Computed values

In experiments on ZnTe (F-43m), the volume is 28.22 Å³/atom (diffraction). According to PET-OMAD-S+D3(BJ) (machine-learned potential), rhombohedral ZnTe (zinc telluride) (#166) has a volume of 24.9 Å^3/atom.